Calculated properties

Task: estimate the GGA-PBEsol result for anatase-type ZrO2 in I41/amd (+2% biaxial strain in the (001) plane).
Answer: volume 14 Å³/atom
Experiment gives unstrained ZrO2 (P21/c) a volume of 11.72 Å³/atom (diffraction).

Task: estimate the GGA-PBE result for CdGeN2 in R3m (+2% biaxial strain in the (0001) plane).
Answer: volume 15 Å³/atom

Q: What does GGA-PBEsol give for PbSrSn2O6 in P-6m2 (pressurized to 3 GPa)?
A: The volume is 14 Å³/atom.

Q: What does PET-OMat-S (machine-learned potential) give for L21 MgNi2Sn?
A: The volume is 15 Å³/atom.
When MgNi2Sn (Fm-3m) is measured, the volume is 14.17 Å³/atom (diffraction).

Q: What does rigid-ion Morse (force field) give for Ba2ZrTiO6 in P4mm (remark: doubtful)?
A: The volume is 14 Å³/atom.

Q: What does SevenNet-0 (machine-learned potential) give for Li2IrOsO6 in R-3 (biaxially strained by -2% in the (0001) plane)?
A: The volume is 10 Å³/atom.

Task: estimate the GGA-PBEsol result for c-BN.
Answer: volume 6 Å³/atom
Measurements on it find a volume of 5.91 Å³/atom (diffraction).

Task: estimate the PET-OMat-S (machine-learned potential) result for InGa2N3 in P3m1.
Answer: volume 13 Å³/atom

Q: What does PBE+U give for RhCo3O6 in Pc?
A: The volume is 10 Å³/atom.

Q: What does r²SCAN give for Ti3Cu2Al in Pmmn?
A: The volume is 15 Å³/atom.

Task: estimate the GGA-PBE result for NbSiC2 in R3m.
Answer: volume 12 Å³/atom

Task: estimate the MACE-MPA-0 (machine-learned potential) result for LaVO3 in R-3c.
Answer: volume 13 Å³/atom
When LaVO3 (Pnma) is measured, the volume is 12.11 Å³/atom (diffraction).